Sc₂HfInC in No. 123 | r²SCAN | single-crystal elastic constant C11: 246 GPa | single-crystal elastic constant C12: 45.4 GPa | single-crystal elastic constant C13: 50.1 GPa | single-crystal elastic constant C33: 302 GPa | single-crystal elastic constant C44: 91.0 GPa | single-crystal elastic constant C66: 86.9 GPa
Ca₃Y₃Pd₄ in No. 38 | r²SCAN | formation energy: -0.67 eV/atom
Mg₅Rh₃ in No. 65 | r²SCAN | Rh 4d electron count per atom (filled states): 9.0 | occupied Rh 4d band center relative to the Fermi level: -2.12 eV
BaCu₆Ge₂ in No. 123 | r²SCAN | volume per atom: 17.1 Å3/atom
Mn₃Cr₃Ti₂O₁₆ in No. 1 | r2SCAN+U | electron effective mass at 19° from the b axis: 3.1 m₀ | electron effective mass at 19° from the normal to the bc plane: 8.7 m₀
Er₃Pd₇P₄ in No. 12 | r²SCAN (remark: metallic, and in good metals electrons carry most of the heat) | K/G: 2.61 | P-wave velocity V_P: 4.74 km/s | transverse wave speed c_T: 2.39 km/s | average sound velocity: 2.68 km/s | Debye temperature (Θ_D): 314 K | theoretical minimum κ_L: 0.82 W/(m·K)
YSc2In in I-4m2 | r²SCAN | partial DOS of Y 4d states at E_F per eV and Y atom: 0.43 | partial DOS of Sc 3d states at E_F per eV and Sc atom: 0.53 | partial DOS of In 5s states at E_F per eV and In atom: 0.008 | partial DOS of In 5p states at E_F per eV and In atom: 0.22
Hf2Pd3Pt in P4mm | r²SCAN | average Bader volume per Hf atom: 12.6 Å3 | average Bader volume per Pd atom: 18.5 Å3 | average Bader volume per Pt atom: 20.8 Å3
Ag₆PbF₁₂ in No. 148 | HSE | calculated spin-resolved band gap (one channel): 2.15 eV
Hf₂Zr₂Pd in No. 12 | r²SCAN | Hf 5d electron count per atom (filled states): 3.0 | occupied Hf 5d band center relative to the Fermi level: -1.66 eV | Zr 4d electron count per atom (filled states): 3.1 | occupied Zr 4d band center relative to the Fermi level: -1.58 eV | Pd 4d electron count per atom (filled states): 9.2 | occupied Pd 4d band center relative to the Fermi level: -3.98 eV
CsRbHBr₃ in No. 63 | r2SCAN+rVV10 | hull distance: 60 meV atom⁻¹ | cohesive energy per atom: 2.80 eV/atom | D_calc: 3.29 g/cm^3
Ra₂ZrSe₄ in No. 139 | r2SCAN+rVV10 | energy offset between the first and second valence bands: 0.00 eV
Cs₃Bi₂F₉ in No. 150 | r2SCAN with spin–orbit coupling | SOC-induced valence-band spin splitting: 0.00 meV | k-linear spin-splitting coefficient of the valence band: 0.06 eV Å | conduction band spin-splitting energy: 27 meV | CB spin-splitting coefficient α: 0.22 eV Å
K₃TlSc₂O₆ in No. 12 | r²SCAN | hull distance: 30 meV atom⁻¹ | cohesive energy per atom: 4.86 eV/atom | D_calc: 4.90 g/cm^3 | formation energy per atom including spin-orbit coupling: -2.374 eV/atom
Mg₇In₆ in No. 166 | r²SCAN | ρ × λ (worst axis): 12.1 ×10⁻¹⁶ Ω m²
KNaLa₂Br₈ in No. 10 | r2SCAN+rVV10 | shortest La–Br bond length: 2.88 Å | shortest Na–Br bond length: 2.91 Å | shortest K–Br bond length: 3.17 Å
Sc8MgC5 in C2/m | r²SCAN | shortest Sc–C bond length: 2.21 Å | shortest Mg–Mg bond length: 3.35 Å
MnIrO₄ in No. 14 | r2SCAN+U | magnitude of the Mn spin magnetic moment with spin-orbit coupling: 2.64 μB | magnitude of the Ir spin magnetic moment with spin-orbit coupling: 0.24 μB
Ta4GeC2 in Cmcm | r²SCAN | V_zz at the Ge nucleus: 4.75 ×10²¹ V/m² | asymmetry parameter η of the Ge EFG tensor: 1 | magnitude of the Ge quadrupole coupling constant: 22.5 MHz | highest NQR transition frequency for Ge: 3.43 MHz | V_zz at the C nucleus: -0.91 ×10²¹ V/m² | asymmetry parameter η of the C EFG tensor: 0.12
ZrV₃C in No. 62 | r²SCAN | ε_2 at 3 eV excluding the intraband (Drude) term: 20 | ε_2 at 5 eV excluding the intraband (Drude) term: 11
KTl3Be2F8 in P-3m1 | r²SCAN | formation energy: -2.80 eV/atom
Ca(SCN)₂·2H₂O in No. 62 | r2SCAN+rVV10 | D_calc: 1.81 g/cm^3
SrGeN₂ in No. 61 | r2SCAN shifted to the HSE06 gap | index of refraction along a at a wavelength of 589 nm: 2.29 | index of refraction for b-polarized light (589 nm): 2.28 | c-axis refractive index at 589 nm: 2.32
Ni₉In₂Sn in No. 123 | r²SCAN | magnetization M: 0.18 μB/atom
MgUB₂O₇ in No. 57 | r²SCAN | volume per atom: 12.9 Å3/atom [experiment: volume = 12.82 Å³/atom (diffraction)]
CaFe₂Cl₆ in No. 12 | r2SCAN+U+rVV10 shifted to the HSE06 gap | absorption threshold for vertical transitions at α = 1 μm⁻¹: 3.75 eV | calculated energy difference ΔE (absorption onset minus band gap): 0.34 eV | absorption threshold for vertical transitions at α = 10 μm⁻¹: 5.34 eV | coefficient of direct absorption for 589 nm light: 0.00 per μm | ideal PCE at 0.5 μm absorber thickness (direct transitions only): 0.4 %
Mn₇V₅O₁₆ in No. 14 | r2SCAN+U | m_h at 3° to the (001) plane normal: 6.3 m₀ | hole effective mass along b: 12 m₀ | effective hole mass along a direction 3° from the a axis: 18 m₀
Ba₅Ag₂Au in No. 15 | r²SCAN | formation energy: -0.32 eV/atom
V₁₅Mo in No. 65 | r²SCAN | V_zz at the Mo nucleus: -0.75 ×10²¹ V/m² | asymmetry parameter η of the Mo EFG tensor: 0.68 | magnitude of the Mo quadrupole coupling constant: 0.397 MHz | highest NQR transition frequency for Mo: 0.111 MHz
Pa₂NiC₂ in No. 139 | r²SCAN | ρ × λ (worst axis): 33.2 ×10⁻¹⁶ Ω m²
Ni₆Pt₂Ge in No. 12 | r²SCAN | formation energy: -0.09 eV/atom
FeNi₂Al₄ in No. 166 | r²SCAN | incompressibility: 139 GPa